First-principles data

Crystal, Symmetry, System, Method, Remark, Result, measured
ScAl₅N₆, P3m1, -, GGA-PBEsol, without LO-TO splitting, highest-frequency Γ mode without LO–TO splitting 829 1/cm, -
K₂AgSb, Cmcm, -, MACE-MPA-0 (machine-learned potential), -, average volume per atom 35 Å^3/atom, K2AgSb (C2221): volume = 33.97 Å³/atom (diffraction)
B19 TiNi, -, -, HISS, -, average DOS within approximately ±0.2 eV of the Fermi level 0.387 states/eV per atom; ⟨vF⟩ 4.776 10⁵ m/s, -
Ni₃Sb, I4/mmm, -, MS-PBEl, -, calculated bandgap energy 0.0 eV, -
Li₂MgSnSe₄, I-4, -, r²SCAN, -, average electron effective mass 0.35 m₀, -
hexagonal ZrO, P-62m, [0001]–[1-100] shear strain: +5.4%, PET-OMat-S (machine-learned potential), -, min. optical phonon freq. at Γ (imag. as negative) 195.4 1/cm, -
K2Na2ThS4, C2/m, -, GGA-PBEsol, -, VRH shear modulus G 13.45 GPa; polycrystalline Young's modulus (Hill) 34.45 GPa; νH 0.281; longitudinal wave velocity of the polycrystalline aggregate 3.806 km/s; S-wave velocity of the polycrystalline material 2.102 km/s, -
Ge₂Pb₅C, Pmm2, -, HISS, doubtful: it relaxed to a cell whose proportions differ from the given one's by over 8%, average volume per atom 27 Å^3/atom, -
orthorhombic AgAlO₂, -, [001]–[010] shear strain: +2.4%, GGA-PBEsol, -, calculated bandgap energy 0.8 eV, unstrained AgAlO2 (Pna21): band gap = 2.95 eV (powder)
TaW2Ru, F-43m, -, GGA-PBEsol, -, "elastic constant C44 126.8 GPa; direction-averaged ωp 5.338 eV; bulk resistivity × MFP, directional mean 8.784 10⁻¹⁶ Ω m²; νH 0.315; longitudinal wave velocity of the polycrystalline aggregate 5.158 km/s; S-wave velocity of the polycrystalline material 2.679 km/s", -
ScMgAlO₄, R3m, -, r²SCAN, -, min. optical phonon freq. at Γ (imag. as negative) 147.3 1/cm; phonon thermal conductivity perpendicular to the c-axis at 300 K 26.41 W/mK, "ScMgAlO4 (R-3m): thermal conductivity = 6.2 W/(m K) (295 K, dc heated bar)"
ZnP2, P63/mmc, -, r²SCAN, -, average volume per atom 16 Å^3/atom, ZnP2 (P43212): volume = 19.82 Å³/atom (diffraction)
ordered MoS₁.₅Se₀.₅, Imm2, -, GGA-PBEsol, -, average volume per atom 18 Å^3/atom, -
SiC₃N₄, Pm, -, r²SCAN+D3(BJ), -, formation energy per atom 0.2 eV atom⁻¹, -
RbCl₂, I4/mmm, -, optB88-vdW, -, min. optical phonon freq. at Γ (imag. as negative) 27.38 1/cm, -
Cd2InPN4, Pmn21, -, GGA-PBEsol, -, min. optical phonon freq. at Γ (imag. as negative) 71.77 1/cm, -
Cs3RbNa2P2, P3m1, -, SevenNet-l3i5 (machine-learned potential), -, bulk modulus B 15 GPa, -
BeCd2ZnTe4, R3m, -, GGA-PBEsol, doubtful, direction-averaged optical dielectric constant 8.633; static refractive index n(0) averaged over directions 2.938, -
ScTi2N3, P-3m1, -, HSE, -, average volume per atom 10 Å^3/atom, -
ordered In₀.₂₅Ga₀.₇₅P₀.₂₅Sb₀.₇₅, P3m1, -, GAM, -, formation energy per atom -0.1 eV atom⁻¹, -
HfTiFe10, C2/m, -, GGA-PBEsol, doubtful: it relaxed to a cell whose proportions differ from the given one's by over 8%, bulk modulus B 202 GPa, -
AgPS, Pnma, P = 4.5 GPa, HSE, -, calculated bandgap energy 0.8 eV, -
CrCu₃, Pm-3m, -, OFR2, -, average DOS within approximately ±0.4 eV of the Fermi level 0.443 states/eV per atom; largest on-site spin moment 3.517 μ_B, -
Cu₂GeS₂Se, Imm2, "biaxial ε∥ = +0.5%, (001) plane", r²SCAN, -, average DOS within approximately ±0.2 eV of the Fermi level 0.042 states/eV per atom; E(ε) − E(0) 0.291 meV per atom; average in-plane stress (tensile positive) 0.470 GPa, -